CaGaAsO (P63mc), +2.25% shear strain between [0001] and [1-100]; HSE06 (remark: doubtful); electron effective mass: 0.28 m_e
Ga3In4As4Sb3 (R3m), P = 2 GPa; r²SCAN; change in volume: -3.223 %
C14H18Ag2Cl4N2 (C2/m), (001)-plane biaxial strain: -1.5%; rVV10; theoretical smallest direct gap: 0.439 eV
Hf3TiFe4 (P4/mmm); HSE06; theoretical band gap: 0.00 eV
Cu2RhAl3 (P4/mmm); PET-OMAD-S (machine-learned potential); elastic constant C44: 93.28 GPa; Poisson's ratio (Hill average): 0.373
Mg2RuFeO6 (R3), R3 ordered phase, 100% dissimilar pairs; GGA-PBEsol (remark: doubtful); volume: 10.1 Å³/atom
RuNiCu (Imm2), +0.8% uniaxial strain along [010]; r²SCAN; density of states within about 0.2 eV of the Fermi level: 1.407 states/eV per atom; mean Fermi velocity: 2.127 10⁵ m/s; energy relative to the unstrained cell: 0.242 meV/atom; uniaxial stress, positive in tension: 0.861 GPa
Mg2Pt4AlGa3 (C2); BEEF-vdW; density of states within about 0.4 eV of the Fermi level: 0.359 states/eV per atom
Cr7Ni (Im-3m); r²SCAN (remark: doubtful); volume: 12.9 Å³/atom
C2H3P (Cmc2_1); HSE06+BSE; binding energy of the lowest direct exciton: 2.554 eV; energy of the lowest bright exciton: 3.937 eV
C40 TiSi2, P = 4.5 GPa; GGA-PBEsol; volume: 13.4 Å³/atom [measured: TiSi2 (Fddd) at ambient pressure: volume 14.14 Å³/atom (diffraction)]
Sr2BiSbO6 (C2/m); GGA-PBEsol; elastic Debye temperature: 358.1 K
VRu7 (Fm-3m), at the lattice parameters of VNi7; optB86b-vdW (remark: doubtful); density of states within about 0.2 eV of the Fermi level: 0.792 states/eV per atom
C6H5FN2 (P-1); LDA; theoretical band gap: 3.54 eV
NiAl3 (Pmmm); r²SCAN; lattice constant a: 2.765 Å; lattice constant b: 3.628 Å; lattice constant c: 5.482 Å; density: 4.216 g/cm³; mean distance to the nearest neighbour: 2.611 Å; shortest distance from Ni to its first shell of neighbours: 2.615 Å [measured: NiAl3 (ε, Pnma): density 3.95 g/cm³]
HfSe3 (P2_1/m), -3% biaxial (001) strain at constant perpendicular cell length; rev-vdW-DF2; density of states within about 0.2 eV of the Fermi level: 0.234 states/eV per atom; energy relative to the unstrained cell: 17.42 meV/atom; mean in-plane stress, positive in tension: -4.127 GPa
SnAl2GeP4 (Amm2), Amm2 ordered phase, 100% dissimilar pairs; OFR2; density of states within about 0.4 eV of the Fermi level: 0.238 states/eV per atom
Ta5Zn3 (I4/mcm); r²SCAN; density: 13.94 g/cm³; mean distance to the nearest neighbour: 2.644 Å; lattice constant a: 10.22 Å; lattice constant c: 5.020 Å; mean distance from the Zn site to its 10 nearest neighbours: 2.747 Å
Ag2TlFeS4 (I-4); PBEsol+SOC; magnetic moment: 0.54 μB/atom
Li2AgF3 (P-3m1), P = 4.5 GPa; LAK; electron effective mass: 1.18 m_e
delta-AuSn (P63/mmc), +2% biaxial strain in the (0001) plane, other dimensions held; r²SCAN; density of states within about 0.2 eV of the Fermi level: 0.325 states/eV per atom; mean Fermi velocity: 11.88 10⁵ m/s; energy relative to the unstrained cell: 10.36 meV/atom; mean in-plane stress, positive in tension: 3.412 GPa
RhPdAs (P-62m), uniaxial [0001] strain of +1%; GGA-PBEsol; volume: 14.6 Å³/atom
Ta2Mn4FeIr (Pm); HSE06 (remark: not the ground state; doubtful: it includes the strain energy of another functional's geometry); formation energy: 0.32 eV/atom
W2Ru6SiGe3 (I4mm); GGA-PBEsol; volume: 13.6 Å³/atom